Simulation summary

At the HSE06 level, RbMoTeO6 (P312) (+1% [0001] uniaxial strain, lateral dimensions fixed) shows a computed E_gap of 0.0 eV.
According to rev-vdW-DF2, K2Ba2BiSb (potassium barium bismuth antimonide) (P-4m2) (-2.25% equibiaxial strain in (100)) has a computed E_gap of 0.9 eV.
At the rev-vdW-DF2+U+SOC level, GdIr2Si2 (gadolinium iridium silicide) (I4/mmm) (+2% equibiaxial strain in (001)) shows a computed E_gap of 0.0 eV.
According to r2SCAN, Ca2GeO4 (Fddd) (in the unit cell of Sr2GeO4) has a computed E_gap of 3.8 eV.
At the r2SCAN level, intermetallic W5TaAl2 (P-4m2) shows a computed E_gap of 0.0 eV.
According to DSH, Cu2ZnI4 (copper zinc iodide) (I-42m) has a computed E_gap of 4.2 eV. Measurements on Cu2ZnI4 (I-42m) find a band gap of 3.1 eV (film, optical absorption).
At the HSE06 level, Al4P2AsSb (Amm2) (-0.75% biaxial strain in the (001) plane) shows a computed E_gap of 1.0 eV.
According to PBEsol+SOC, W (Pm-3n) has a computed E_gap of 0.0 eV. In experiments on it, the band gap is 0 eV (β, a metal, no gap).
According to r2SCAN+rVV10, GeCl3 (R-3) (in the unit cell of SiCl3) has a computed E_gap of 4.0 eV.
At the MVS level, KZn4P3 (potassium zinc phosphide) (R-3m) shows a computed E_gap of 1.1 eV.
At the r2SCAN+D3(BJ)-ATM level, Cs2OsO2Br4 (C2/m) shows a computed E_gap of 1.9 eV.
At the DD-RSH-CAM level, LiYC (lithium yttrium carbide) (F-43m) shows a computed E_gap of 1.4 eV.
At the SOGGA11 level, InAl4N2P3 (R3m) shows a computed E_gap of 0.0 eV.
At the PBEsol level, SrCaS2 (R-3m) (+3% biaxial strain in the (10-10) plane) shows a computed E_gap of 2.2 eV.
At the HSE06 level, ZnInAsTe (R3m) (in the unit cell of ZnInAsSe) shows a computed E_gap of 1.3 eV.
According to N12-SX, intermetallic TiV2Cr (P4/mmm) has a computed E_gap of 0.0 eV.
According to DD-r2SCANH, CaZnO2 (calcium zinc oxide) (R-3m) (in the unit cell of SrZnO2) has a computed E_gap of 4.8 eV.
At the HSE06 level, intermetallic WRh3 (I4/mmm) (pressure: 5 GPa) shows a computed E_gap of 0.0 eV.
According to LDA, Ga6P2AsSb3 (P3m1) (uniaxially strained by +1.2% along [0001]) has a computed E_gap of 0.0 eV.
According to HISS, wolframite-type MgMoO4 (P2/c) (-1.2% equibiaxial strain in (001)) has a computed E_gap of 4.6 eV. In experiments on unstrained MgMoO4 (C2/m), the band gap is 4.97 eV (single crystal, optical absorption edge).
At the PBEsol+U level, Mg2TiO4 (magnesium titanium oxide) (C2/m) shows a computed E_gap of 3.2 eV.
At the HSE06 level, ordered SnSe0.75S0.25 (Cm) shows a computed E_gap of 1.1 eV. As measured, SnSe0.75S0.25 (alloy, Pnma) has a band gap of 0.94 eV (300 K).
At the HSE06 level, Sn2Ge2S2TeSe (Pm) shows a computed E_gap of 1.2 eV.
According to r2SCAN+SOC, Nb3W5 (I-4m2) has a computed E_gap of 0.0 eV.